GaAlN2 (space group P3m1) was studied in PBE+D3+SOC, where its calculated smallest direct gap equals 2.953 eV. Ti2ZrHfO8 (space group Pm) (+1.5% [010] uniaxial strain) was studied in DFT (PBEsol), where its longest distance from Ti to its first shell of neighbours equals 1.996 Å and its mean transverse strain equals -0.162 %. Na2H3 (space group R-3c) was studied in DFT (PBEsol), where its calculated band gap equals 0.00 eV. Pb3SnSe2Te2 (space group C2/m) was studied in DFT (r2SCAN) (remark: doubtful), where its electron effective mass equals 0.14 electron masses. Measurements on FeNi (alloy, Fm-3m) at ambient pressure find a saturation moment per atom of 1.64 μB (magnetic induction). Within DFT-LDA, L10 FeNi (external pressure of 15 GPa) is found to have a magnetic moment of 1.37 μB per atom. When LiZnP (F-43m) is measured, a = 5.78 Å (antifluorite type). Within DFT (PBEsol), half-Heusler lithium zinc phosphide is found to have a lattice constant a of 5.674 Å, a density of 3.756 g/cm³ and a mean distance to the nearest neighbour of 2.457 Å. Within MACE-MPA-0 (machine-learned potential), CdHgSe2 (space group P3m1) (remark: without LO-TO splitting) is found to have a highest zone-center phonon of 160 cm⁻¹. Within DFT (PBEsol), Ga3Zn (space group Pm-3m) is found to have a density of 6.814 g/cm³, a mean distance to the nearest neighbour of 2.871 Å, a lattice constant a of 4.060 Å and a mean distance from the Ga site to its 12 nearest neighbours of 2.871 Å. Within PET-MAD-S 1.6 (machine-learned potential), NaCs2F3 (space group P-3m1) is found to have a formation energy of -2.80 eV per atom. Within PBE+D3(BJ), ReVS2Te2 (space group P-6m2) is found to have a volume of 18.7 Å³ per atom. BaTiTe3 (space group P63/mmc) was studied in SevenNet-0 (machine-learned potential), where its shear modulus (Hill average) equals 3.31 GPa, its Young's modulus (Hill average) equals 9.58 GPa, its elastic constant C11 equals 40.35 GPa, its elastic constant C12 equals 31.91 GPa, its elastic constant C13 equals 22.80 GPa and its elastic constant C33 equals 33.60 GPa. Within PBE+D3(BJ), PbGeAs2 (space group R3m) is found to have a volume of 30.0 Å³ per atom.